DFT results

Compound  Space group  Case  Functional  Remark  Result  measured
γ-GaSe  R3m  +1% biaxial strain in the (0001) plane  HSEsol  doubtful: the step to a band edge, which was taken from another method's bands, may not hold here  computed smallest valence-to-conduction band gap at the same k-point 1.155 eV  unstrained GaSe (R3m): band gap 2.0 eV
Ag2HgSiTe4  I-42m  -  r2SCAN+D3(BJ)  -  volume 31.0 A^3/atom  -
elpasolite Rb₂NaFeF₆  -  -  PBE  -  frequency of the lowest Γ-point optical mode (negative values denote imaginary frequencies) 66.87 1/cm  -
NaFeNb2O6  P4/mmm  at 5 GPa  PET-OMat-S (machine-learned potential)  -  volume 12.6 A^3/atom  -
CoCu5  P4/mmm  -  EAM (force field)  -  volume 11.7 A^3/atom  -
MgSn₅O₆  P4mm  -  rev-vdW-DF2  doubtful  volume 17.9 A^3/atom  -
KBiTe₂  R3̄m  -  MACE-MPA-0 (machine-learned potential)  -  volume 37.8 A^3/atom  -
GePb₇  P4̄3m  -  PBE  -  density ρ 7.671 g/cm³; average nearest-neighbor distance ⟨d_NN⟩ 2.917 Å; cell parameter a 6.908 Å; mean Pb-site bond distance (CN = 4) 3.016 Å  -
BaFeSnTe4  I-4  -  PBE  -  volume 38.3 A^3/atom  -
hexagonal NiTe  -  -0.5% biaxial strain parallel to (0001)  SevenNet-l3i5 (machine-learned potential)  -  volume 18.4 A^3/atom  unstrained NiTe (P63/mmc): volume 18.15 Å³/atom (diffraction)
TiC  P6₃/mmc  -  LDA  -  volume 11.6 A^3/atom  TiC (Fm-3m): volume 10.13 Å³/atom (diffraction)
zinc-blende GaN  F4̄3m  under uniaxial strain of +1.6% in the [001] direction  GFN1-xTB (tight binding)  without LO-TO splitting  top zone-centre optical mode 406 1/cm  unstrained GaN (F-43m): highest zone-centre phonon 552 cm⁻¹
SbTeI  P2₁/c  -  r2SCAN+D3(BJ)  doubtful  m_h* (harmonic average over directions) 0.571 m_e  -
YSc₂InN₄  P2/m  -  PBEsol  -  volume 12.3 A^3/atom  -
Pb₃Hg₃STe₅  Pmmm  same cell size and shape as Pb₃Sn₃STe₅  PBE  doubtful  density of states N(E) averaged over approximately E_F ± 0.4 eV 0.383 states/eV per atom  -
AgInOS  R3m  -  MACE-MPA-0 (machine-learned potential)  -  stiffness matrix element C11 135.7 GPa; stiffness matrix element C12 85.65 GPa; stiffness matrix element C13 48.85 GPa; stiffness matrix element C33 70.63 GPa; stiffness matrix element C44 -110.2 GPa  -
ordered PbS₀.₇₅Se₀.₂₅  C2/m  -  r2SCAN+rVV10  doubtful: it includes the strain energy of another functional's geometry  formation energy from the elements -0.71 eV per atom  -
h-BN  -  +0.5% biaxial strain parallel to (0001)  non-SCC DFTB+LJ (tight binding)  -  computed smallest valence-to-conduction band gap at the same k-point 3.390 eV  BN (hexagonal (h-BN), P63/mmc): smallest direct gap 6.45 eV (film, doped, 300 K, photocurrent excitation spectroscopy)
AlAsO4  P3121  +4.5% biaxial strain in the (0001) plane  PBEsol  doubtful  m_h* (harmonic average over directions) 3.284 m_e  -
ordered ZrMo₀.₅W₀.₅Fe₄  P3m1  -  PET-OMat-S (machine-learned potential)  -  B_0 108 GPa  -
Pd₄BC  I422  same cell size and shape as Ni₄BC  LDA  -  computed energy band gap 0.00 eV  -
MgZn₅O₆  Cm  -0.75% biaxial strain parallel to (001)  MACE-MPA-0+D3(BJ) (machine-learned potential)  -  strain energy E_s 0.704 meV atom⁻¹; average in-plane stress (σ_xx + σ_yy)/2 (tensile > 0) -1.250 GPa  -
Ga₄As₃N  P4̄3m  -  CHGNet 0.3.0 (machine-learned potential)  -  volume 20.6 A^3/atom  -
MnCu2SiO5  P4/nmm  -  PBE+U  -  net magnetization 0.33 μB per atom  -